Simulation summary

| compound | space group | case | method | remark | result | lab value |
|---|---|---|---|---|---|---|
| ScInGa2O6 | R3 | - | LDA | - | ΔEf -2.45 eV per atom | - |
| NiFe | Cm | - | PBE | - | shortest Fe–neighbor distance in the first coordination shell 2.480 angstrom; distance from Fe to its farthest first-shell neighbor 2.563 angstrom | - |
| In2TeP | Imma | at 4 GPa | LDA | - | mean density of states in a window of roughly ±0.2 eV centred on EF 0.185 states/eV per atom | - |
| V2Mn2GeSi | #99 | - | PBE | not the ground state | net spin moment 0.50 μB/atom | - |
| BiSnInAg9 | #38 | -0.75% uniaxial strain parallel to [100] | PBE | - | calculated bandgap energy 0.00 eV | - |
| MoWS4 | #187 | +1% uniaxial strain parallel to [0001] | r²SCAN+D3(BJ) | - | a-axis lattice constant 3.168 angstrom; lattice parameter c 12.48 angstrom; theoretical density 6.246 g/cm^3; ⟨dNN⟩ 2.403 angstrom; shortest S–neighbor distance in the first coordination shell 2.401 angstrom; distance from S to its farthest first-shell neighbor 2.406 angstrom | - |
| Ta2WMoSi8 | Cmm2 | -1% biaxial strain in the (100) plane | revPBE | - | mean density of states in a window of roughly ±0.4 eV centred on EF 0.233 states/eV per atom | - |
| ZrO2 | #68 | constrained to the TiO2 lattice | SCAN | doubtful | hole effective mass mh* harmonically averaged over directions 1.078 m0 | - |
| AlB2-type ScB2 | #191 | -1% uniaxial strain parallel to [1-100] | PBEsol | - | a-axis lattice constant 3.103 angstrom; lattice parameter c 3.485 angstrom; theoretical density 3.784 g/cm^3; ⟨dNN⟩ 2.023 angstrom; shortest B–neighbor distance in the first coordination shell 1.787 angstrom; distance from B to its farthest first-shell neighbor 1.801 angstrom | unstrained ScB2 (AlB2 type, P6/mmm): a = 3.147, c = 3.516 Å (298 K), density = 3.67 g/cm³ (298 K) |
| calcite-type VBO3 | R-3c | +1% biaxial strain in the (0001) plane, other dimensions held | PBE | - | net spin moment 0.40 μB/atom | unstrained VBO3 (R-3c): saturation moment per atom = 0.362 μB (single crystal, static magnetisation) |
| TaBiSr2O6 | #123 | - | LDA | - | min. optical phonon freq. at Γ (imag. as negative) -231.9 cm-1 | - |
| HfCu2MgO4 | #187 | - | PBE | - | mean atomic volume 12.4 Å^3/atom | - |
| YAP (AlYO3) | - | -2% uniaxial strain parallel to [001] | PBEsol | - | hole effective mass mh* harmonically averaged over directions 1.224 m0; elastic strain energy 3.722 meV/atom; uniaxial normal stress (compression negative) -5.710 GPa | - |
| CsGeI2Br | Pmmm | +1% biaxial strain in the (001) plane | PBE | - | min. optical phonon freq. at Γ (imag. as negative) -123.0 cm-1 | - |
| VNbO5 | #8 | ε_biax = -1.5% in the (001) plane | PBE | - | CBM effective mass 1.61 m0 | - |
| Hf4Ir7Co | C2/m | - | PET-OMat-S (machine-learned potential) | - | min. optical phonon freq. at Γ (imag. as negative) -93.50 cm-1 | - |